{"formula": "Co₃Pt₃Ni₂", "sg": "Immm", "case": "(100) surface plane, 3.6 Å slab", "xc": "GGA-PBEsol", "magnetic moment [μB/atom]": 1.07}
{"formula": "BaRh₂Si₂", "sg": "P2₁/c", "case": "(010) surface plane, 6.6 Å slab", "xc": "r²SCAN", "calculated E_gap [eV]": 0.00}
{"formula": "CsBiSTe", "sg": "R3m", "case": "(11-20) surface plane, 6.5 Å slab", "xc": "sX-LDA", "CBM depth below vacuum [eV]": 3.55}
{"formula": "BaZn₂AlGa₄", "sg": "Immm", "xc": "PET-MAD-S 1.6 (machine-learned potential)", "enthalpy of formation [eV/atom]": -0.25}
{"formula": "Ca3ZnO", "sg": "R-3m", "xc": "mTASK", "N(E) within ~0.4 eV of EF [states/eV per atom]": 0.432}
{"formula": "Ga₅AlAs₂Sb₄", "sg": "Cm", "case": "V_Ga (q = 0) center (site 5 of 5), 36-atom host supercell, chemical potentials taken from the elemental phases", "xc": "r²SCAN", "remark": "doubtful", "formation energy E_f [eV]": 2.15}
{"formula": "Hf₂Zr₂TiN₅", "sg": "I4mm", "case": "(110) surface plane, 9.0 Å slab", "xc": "GGA-PBEsol", "calculated E_gap [eV]": 0.00}
{"formula": "Sc7Rh2Se2", "case": "(010) film, about 14 Å thick (on the ordered crystal's own axes)", "xc": "vdW-DF2", "N(E) within ~0.2 eV of EF [states/eV per atom]": 1.022}
{"formula": "Sc₆ZnBi₂", "sg": "P-62m", "case": "(10-10) surface plane, 6.7 Å slab", "xc": "HSE06", "work function φ [eV]": 3.33}
{"formula": "LaBiO₂Se", "sg": "P2₁/m", "case": "(010) surface plane, 8.1 Å slab", "xc": "HSE06", "mean NN distance [Å]": 2.364, "film thickness (nucleus to nucleus) [Å]": 6.098, "minimum nearest-neighbour distance [Å]": 2.111}
{"formula": "Rh₂CoAl", "sg": "Fm-3m", "xc": "GGA-PBEsol", "magnetic moment [μB/atom]": 0.75}
{"formula": "Lu₂SnCl₂", "sg": "P-3m1", "case": "freestanding sheet, 2-layer", "xc": "GAM", "N(E) within ~0.2 eV of EF [states/eV per atom]": 0.276}
{"formula": "PdNi₇", "sg": "R-3m", "case": "(11-20) surface plane, 3.8 Å slab", "xc": "GGA-PBEsol", "work function φ [eV]": 4.63}
{"formula": "MoSn₅", "sg": "I4/mcm", "case": "Mo_Sn (q = 0) center (9-fold site), calculated in a cell of 24 atoms", "xc": "GGA-PBEsol", "N(E) within ~0.4 eV of EF [states/eV per atom]": 0.474}
{"formula": "HfRhPdSn", "sg": "F-43m", "case": "V_Pd (q = 0) center, calculated in a cell of 32 atoms", "xc": "r²SCAN", "mean outward displacement of first-shell atoms from the defect site [Å]": -0.066, "largest atomic shift in the host crystal [Å]": 0.078}
{"formula": "Cs₂AgCuBr₅Cl", "sg": "I4mm", "xc": "SevenNet-l3i5 (machine-learned potential)", "enthalpy of formation [eV/atom]": -1.05}
{"formula": "Ti₃Nb₃Al₁₀", "sg": "Cmmm", "case": "Hf_Nb center (next to 12 Al), substitution level 1/6", "xc": "SOGGA", "remark": "doubtful: it includes the strain energy of another functional's geometry", "energy of substitution [eV]": -0.23}
{"formula": "GeSi₅", "sg": "P2/c", "case": "(001) surface plane, film thickness: 12.3 Å, termination: H", "xc": "HSE06", "calculated smallest valence-to-conduction band gap at the same k-point [eV]": 1.722}
{"formula": "TiCu₂", "sg": "Cmcm", "case": "(010) surface plane, 9.0 Å slab", "xc": "HSE06", "work function φ [eV]": 4.61}
{"formula": "MgPbSe₂", "sg": "R3m", "case": "(11-20) surface plane, 6.0 Å slab", "xc": "mBEEF", "calculated E_gap [eV]": 1.99}
{"formula": "Ni₂AuIn", "sg": "Fm-3m", "xc": "v2-sregTM", "N(E) within ~0.4 eV of EF [states/eV per atom]": 0.628}
{"formula": "Ti₂Se", "sg": "C2/m", "case": "(001) surface plane, 9.1 Å slab", "xc": "r²SCAN", "mean NN distance [Å]": 2.611, "film thickness (nucleus to nucleus) [Å]": 6.616, "minimum nearest-neighbour distance [Å]": 2.550}
{"formula": "MgMo₂O₅", "sg": "Cmcm", "xc": "HSE06", "remark": "doubtful: the cell's symmetry or starting geometry may have kept it from a lower structure", "N(E) within ~0.4 eV of EF [states/eV per atom]": 0.327}
{"formula": "Ti₄In₂C", "sg": "I4₁/amd", "case": "Nb_Ti center (13-fold site), substitution level 1/16", "xc": "HSEsol", "N(E) within ~0.4 eV of EF [states/eV per atom]": 0.514}
{"formula": "Sc2BiSbTe6", "sg": "P1", "case": "Cd substituting for Sc (site 2 of 2), 1 in 6", "xc": "LDA", "calculated widest band gap in the vicinity of the Fermi level [eV]": 0.635, "calculated electronic gap between occupied and empty levels [eV]": 0.000}
{"formula": "BaH₅O₃Br", "sg": "P4/nmm", "case": "S_Br center, substitution level 1/4", "xc": "HSE06+D3(BJ)", "remark": "doubtful: it includes the strain energy of another functional's geometry", "energy of substitution [eV]": 2.95}
{"formula": "orthorhombic calcium zirconate", "sg": "Pnma", "case": "(001) surface plane, 11.1 Å slab", "xc": "MS1", "E_vac − E_VBM [eV]": 5.95}
{"formula": "MnNi₃", "sg": "I4/mmm", "xc": "PET-OMat-S (machine-learned potential)", "mean atomic volume [A^3/atom]": 11.3, "experiment": "MnNi3 (Pm-3m): volume = 11.60 Å³/atom (diffraction)"}
{"formula": "cadmium cyanamide (CdCN₂)", "sg": "I-42d", "xc": "LDA", "calculated E_gap [eV]": 2.47}
{"formula": "TlCdF₂Cl", "sg": "P4mm", "xc": "LDA", "single-crystal elastic constant C13 [GPa]": 42.10, "single-crystal elastic constant C33 [GPa]": 41.49, "single-crystal elastic constant C44 [GPa]": 3.88, "Poisson's ratio (Voigt–Reuss–Hill average)": 0.400}
{"formula": "Zn₄Se₅O₃", "sg": "P-43m", "xc": "GGA-PBEsol", "N(E) within ~0.4 eV of EF [states/eV per atom]": 0.953}
{"formula": "ZnInSn", "sg": "F-43m", "case": "(110) surface, 18.6 Å film", "xc": "SCAN+rVV10", "remark": "doubtful: it includes the strain energy of another functional's geometry", "γ_surf [J/m^2]": 0.60}